Simulation summary

formula	space group	system	method	result	measured
Ti2NbN3	P-3m1	+2.4% biaxial strain in the (0001) plane	DFT-PBEsol	density of states N(E) averaged over approximately EF ± 0.2 eV 0.481 states/eV per atom	-
W3Mo4	R3m, No. 160	-	DFT-r2SCAN	density of states N(E) averaged over approximately EF ± 0.2 eV 0.495 states/eV per atom	-
SnCuPF	P4/mmm, No. 123	-	PBE+D3(BJ)	density of states N(E) averaged over approximately EF ± 0.2 eV 0.146 states/eV per atom	-
MnFeNi6	P4/mmm	-	DFT-PBEsol	density of states N(E) averaged over approximately EF ± 0.2 eV 0.763 states/eV per atom; spin polarization near the Fermi level -32.88 %; maximum local spin moment 3.206 μB	-
MnBi (manganese bismuth)	P63/mmc, No. 194	biaxially strained by +2.4% in the (0001) plane, cell otherwise fixed	DFT-PBEsol	density of states N(E) averaged over approximately EF ± 0.2 eV 0.477 states/eV per atom; mean magnitude of the group velocity on the Fermi surface 5.412 10⁵ m/s; spin polarization near the Fermi level 6.83 %; maximum local spin moment 3.365 μB; average in-plane stress (tensile positive) 3.325 GPa	unstrained MnBi (NiAs type, P63/mmc): ordered moment 3.8 μB (powder, for Mn, 293 K, magnetic form factor extrapolated to zero scattering vector, neutron diffraction)
Au2Ni2In	P3m1	-	DFT-PBEsol	density of states N(E) averaged over approximately EF ± 0.2 eV 0.987 states/eV per atom; spin polarization near the Fermi level -46.67 %; maximum local spin moment 0.605 μB	-
BiFeO3	R3m	at 8 GPa	DFT-PBEsol	density of states N(E) averaged over approximately EF ± 0.2 eV 0.576 states/eV per atom; spin polarization near the Fermi level -68.52 %; maximum local spin moment 2.251 μB	BiFeO3 (R3c): ordered moment 3.9 μB (for Fe, give or take 0.2, including the spin that spreads onto neighbouring oxygen, at 5 K, by inelastic neutron scattering, on a single crystal)
L11 CuPt	R-3m, No. 166	-	DFT-r2SCAN	density of states N(E) averaged over approximately EF ± 0.2 eV 0.395 states/eV per atom; mean magnitude of the group velocity on the Fermi surface 7.909 10⁵ m/s	-
GeSi4C4Sn	R3m, No. 160	-	rev-vdW-DF2	density of states N(E) averaged over approximately EF ± 0.2 eV 0.163 states/eV per atom	-
HfTaSe2Te2	-	sheet	WC	density of states N(E) averaged over approximately EF ± 0.2 eV 0.464 states/eV per atom	-
Au3Cu3Sn2	Amm2, No. 38	-4.5% strain applied along the [010] axis	DFT-r2SCAN	density of states N(E) averaged over approximately EF ± 0.2 eV 0.257 states/eV per atom; energy difference ΔE with respect to the unstrained lattice 5.000 meV per atom; uniaxial stress (+ tensile, − compressive) -2.373 GPa	-
TaMoN2	P-6m2	on the lattice of TaNbN2	DFT-PBE	density of states N(E) averaged over approximately EF ± 0.2 eV 0.496 states/eV per atom; mean magnitude of the group velocity on the Fermi surface 4.413 10⁵ m/s	-